{"formula": "ZrPtSi2", "sg": "Pmc21, no. 26", "xc": "DFT (PBEsol)", "lattice constant a [Å]": 3.049, "lattice constant b [Å]": 6.920, "lattice constant c [Å]": 6.140, "density [g/cm³]": 8.778, "mean distance to the nearest neighbour [Å]": 2.548, "shortest distance from Si to its first shell of neighbours [Å]": 2.456}
{"formula": "ordered CdSe0.5Te0.5", "sg": "P3m1, no. 156", "xc": "DFT (PBE)", "lattice constant a [Å]": 4.532, "lattice constant c [Å]": 7.418, "density [g/cm³]": 5.429, "mean distance to the nearest neighbour [Å]": 2.734}
{"formula": "GaB5N4As2", "sg": "P3m1, no. 156", "case": "at 2 GPa", "xc": "rev-vdW-DF2", "lattice constant a [Å]": 2.570, "lattice constant c [Å]": 23.02, "density [g/cm³]": 4.156, "mean distance to the nearest neighbour [Å]": 1.749, "shortest distance from As to its first shell of neighbours [Å]": 2.240, "longest distance from As to its first shell of neighbours [Å]": 2.570}
{"formula": "MnP-type NiSi", "sg": "Pnma", "case": "at 6 GPa", "xc": "DFT (PBEsol)", "lattice constant a [Å]": 5.061, "lattice constant b [Å]": 3.337, "lattice constant c [Å]": 5.423, "density [g/cm³]": 6.294, "mean distance to the nearest neighbour [Å]": 2.249, "shortest distance from Ni to its first shell of neighbours [Å]": 2.249, "lab value": "NiSi (Pnma) at ambient pressure: density = 5.92 g/cm³; NiSi (orthorhombic Pnma): a = 5.178, b = 3.331 Å (Pnma setting, powder XRD, on the paper's own axes)"}
{"formula": "MgFe4As10", "sg": "R3m, no. 160", "xc": "DFT (PBE)", "lattice constant a [Å]": 7.395, "lattice constant c [Å]": 19.40}
{"formula": "Cd4NiO5", "sg": "R-3m, no. 166", "xc": "PBE+U", "lattice constant a [Å]": 3.292, "lattice constant c [Å]": 40.76}
{"formula": "Al7As4Sb3", "sg": "R3m, no. 160", "xc": "DFT (PBE)", "lattice constant a [Å]": 4.206, "lattice constant c [Å]": 72.22, "density [g/cm³]": 3.845, "mean distance to the nearest neighbour [Å]": 2.536, "shortest distance from Al to its first shell of neighbours [Å]": 2.486, "longest distance from Al to its first shell of neighbours [Å]": 2.688}
{"formula": "rock-salt yttrium monosulphide", "sg": "Fm-3m, no. 225", "xc": "DFT (PBEsol)", "lattice constant a [Å]": 5.454, "density [g/cm³]": 4.954, "mean distance to the nearest neighbour [Å]": 2.727, "lab value": "a = 5.487 Å (diffraction), density = 4.95 g/cm³ (cubic, theoretical density)"}
{"formula": "TiTaSiGe", "sg": "Pmmm", "case": "-2% biaxial strain in the (010) plane", "xc": "DFT (PBE)", "lattice constant a [Å]": 3.539, "lattice constant b [Å]": 4.728, "lattice constant c [Å]": 7.422, "density [g/cm³]": 8.811, "mean distance to the nearest neighbour [Å]": 2.548, "shortest distance from Si to its first shell of neighbours [Å]": 2.534}
{"formula": "Si6CGe5", "sg": "P3m1", "case": "-0.8% biaxial strain in the (0001) plane", "xc": "DFT (PBE)", "lattice constant a [Å]": 3.815, "lattice constant c [Å]": 18.93, "density [g/cm³]": 3.783, "mean distance to the nearest neighbour [Å]": 2.286, "shortest distance from Si to its first shell of neighbours [Å]": 1.909, "longest distance from Si to its first shell of neighbours [Å]": 2.420}
{"formula": "ordered Ga0.5Al1.5O3", "sg": "R3, no. 146", "case": "+1% uniaxial strain along [11-20]", "xc": "DFT (PBEsol)", "lattice constant a [Å]": 4.833, "lattice constant c [Å]": 13.10, "density [g/cm³]": 4.608, "mean distance to the nearest neighbour [Å]": 1.874, "shortest distance from Ga to its first shell of neighbours [Å]": 1.910, "longest distance from Ga to its first shell of neighbours [Å]": 2.109}
{"formula": "TaSi3C2Ge2", "sg": "Pm, no. 6", "xc": "DFT (PBE)", "lattice constant a [Å]": 5.125, "lattice constant b [Å]": 2.995, "lattice constant c [Å]": 7.627, "density [g/cm³]": 6.163, "mean distance to the nearest neighbour [Å]": 2.055, "β of the conventional cell [°]": 90.50}